Calculations on PbCd2Te3 (Imm2) with MACE-MPA-0 (machine-learned potential) (remark: without LO-TO splitting) yield a top optical phonon of 123 cm⁻¹.

With r²SCAN, we obtain for Ir2RhAl3 (Cmmm) (biaxially strained by +2% in the (001) plane) (remark: without LO-TO splitting) a top optical phonon of 349 cm⁻¹.

With SevenNet-0 (machine-learned potential), we obtain for Cu3Au-type PtCu3 ((001) biaxial strain, ε∥ = +2.4%, ε⊥ = 0) (remark: without LO-TO splitting) a top optical phonon of 193 cm⁻¹.

With PBEsol, we obtain for InNiF6 (R-3) (remark: doubtful; without LO-TO splitting) a top optical phonon of 572 cm⁻¹.

With r²SCAN, we obtain for ZrGa2 (P6/mmm) (remark: without LO-TO splitting) a top optical phonon of 298 cm⁻¹.

With MACE-MPA-0 (machine-learned potential), we obtain for Ga3AlN3P (P3m1) (remark: without LO-TO splitting) a top optical phonon of 634 cm⁻¹.

Calculations on γ-TiAl (P4/mmm) (+2.4% shear strain between [001] and [110]) with PET-OMAD-S (machine-learned potential) (remark: without LO-TO splitting) yield a top optical phonon of 312 cm⁻¹.

Calculations on SrPd2Ga (R-3m) with MACE-MPA-0 (machine-learned potential) (remark: without LO-TO splitting) yield a top optical phonon of 179 cm⁻¹.

Calculations on TaRuAl (Imma) with PBEsol (remark: without LO-TO splitting) yield a top optical phonon of 534 cm⁻¹.

With EAM (force field), we obtain for AuAg3 (I4/mmm) (remark: without LO-TO splitting) a top optical phonon of 172 cm⁻¹.

Calculations on ordered Mg0.75Zn0.25O (Pm-3m) (external pressure of 10 GPa) with PBEsol (remark: without LO-TO splitting) yield a top optical phonon of 557 cm⁻¹.

Calculations on Au2AgNiIn2 (C2) with PET-OMat-S (machine-learned potential) (remark: without LO-TO splitting) yield a top optical phonon of 207 cm⁻¹.

Calculations on SrAuSb (P-6m2) with HSE06 (remark: without LO-TO splitting) yield a top optical phonon of 150 cm⁻¹.

With PBEsol, we obtain for MgTaRh2 (P4/mmm) (remark: without LO-TO splitting) a top optical phonon of 290 cm⁻¹.

Calculations on In2B3AsBi4 (R3m) with MACE-MPA-0 (machine-learned potential) (remark: without LO-TO splitting) yield a top optical phonon of 491 cm⁻¹.

With PET-OMAD-S (machine-learned potential), we obtain for Li2GeMoN4 (I-4) (biaxially strained by +1% in the (001) plane) (remark: without LO-TO splitting) a top optical phonon of 904 cm⁻¹.

With PBEsol, we obtain for HfPtNiGa (P-6m2) (remark: without LO-TO splitting) a top optical phonon of 242 cm⁻¹.

Calculations on ordered In0.75Ga0.25Se0.5S0.5 (R3m) (+3% uniaxial deformation along [11-20]) with r²SCAN+D3(BJ) (remark: without LO-TO splitting) yield a top optical phonon of 286 cm⁻¹.

Calculations on ZrTiSb2O (C2/m) with PBEsol (remark: without LO-TO splitting) yield a top optical phonon of 671 cm⁻¹.

Calculations on LaNiRuSn2 (I-4m2) with r²SCAN (remark: without LO-TO splitting) yield a top optical phonon of 242 cm⁻¹.

Calculations on GeAs2Te4 (R-3m) with rVV10 (remark: without LO-TO splitting) yield a top optical phonon of 179 cm⁻¹.

With PBEsol, we obtain for Cd2Mg2STe3 (P3m1) (remark: without LO-TO splitting) a top optical phonon of 287 cm⁻¹.

Calculations on MgAg2ZrSe4 (I-42m) with HSE06 (remark: without LO-TO splitting) yield a top optical phonon of 267 cm⁻¹.

With PBEsol, we obtain for Ga2AlN3 (P63mc) (remark: without LO-TO splitting) a top optical phonon of 801 cm⁻¹.

With MACE-MPA-0 (machine-learned potential), we obtain for InWO4 (Cmmm) (remark: doubtful: it relaxed to a cell whose proportions differ from the given one's by over 8%; without LO-TO splitting) a top optical phonon of 753 cm⁻¹.

Calculations on MnCo2Ga3 (P4/mmm) (biaxially strained by -2.4% in the (110) plane) with PBEsol (remark: without LO-TO splitting) yield a top optical phonon of 282 cm⁻¹.

Calculations on half-Heusler TiPdGe with PET-OMat-S (machine-learned potential) (remark: without LO-TO splitting) yield a top optical phonon of 243 cm⁻¹.

With PBEsol, we obtain for Ba2Pd2SiGe5 (Amm2) (+3.6% shear strain between [010] and [100]) (remark: without LO-TO splitting) a top optical phonon of 285 cm⁻¹.

Calculations on SrHg (Pm-3m) with LDA (remark: without LO-TO splitting) yield a top optical phonon of 97 cm⁻¹.

With PET-OMat-S+D3(BJ) (machine-learned potential), we obtain for Ag2HgGeTe4 (I-42m) (biaxially strained by +1.5% in the (100) plane) (remark: without LO-TO splitting) a top optical phonon of 215 cm⁻¹.

Calculations on FeSi2 (P42/mnm) with PBEsol (remark: without LO-TO splitting) yield a top optical phonon of 516 cm⁻¹.

In experiments on CuAlO2 (R-3m), the highest zone-centre phonon is 767 cm⁻¹ (delafossite, powder, Raman spectroscopy). With PET-OMat-S (machine-learned potential), we obtain for delafossite CuAlO2 (R-3m) (remark: without LO-TO splitting) a top optical phonon of 729 cm⁻¹.